Within SevenNet-l3i5 (machine-learned potential), Ti4Ag (I4/mmm) is found to have a bulk modulus of 107 GPa.
Within HSE, V3SnN (Pm-3m) is found to have a density of states N(E) averaged over approximately E_F ± 0.2 eV of 0.528 states/eV per atom.
Co2NiCdN (P4/mmm) (on the lattice of Co2NiZnN) was studied in GGA-PBEsol, where its net spin moment equals 0.23 μ_B/atom.
Within r²SCAN, rutile tin dioxide (P4_2/mnm) ((100) biaxial strain, ε_∥ = +3%, ε_⊥ = 0) (remark: without LO-TO splitting) is found to have an ω_max(Γ) of 694 cm-1. Experiment gives unstrained SnO2 (P42/mnm) a highest zone-centre phonon of 781 cm⁻¹ (Raman).
Cd9InSb2 (P-3m1) was studied in GGA-PBEsol, where its volume equals 23.0 Å^3/atom.
Mo2Ti3Mn (R-3m) was studied in GGA-PBEsol, where its softest optical mode frequency at q = 0 (negative if unstable) equals 35.51 cm-1.
Within HISS, PdNb2Se6 (C2/m) (fixed PdNb2S6 cell) is found to have a density of states N(E) averaged over approximately E_F ± 0.2 eV of 0.116 states/eV per atom.
Within GGA-PBEsol, ordered Ta0.75Nb0.25As (C2) is found to have a G_Hill of 100.6 GPa, a Young's modulus (Voigt–Reuss–Hill average) of 256.1 GPa, a highest zone-center phonon frequency of the computed cell of 295.3 cm-1, a ΔH_mix relative to NbAs (I41md) and TaAs (I41md) of -1.578 meV atom⁻¹, a Poisson's ratio (Voigt–Reuss–Hill average) of 0.273 and an isotropic aggregate V_P of 5.325 km s⁻¹.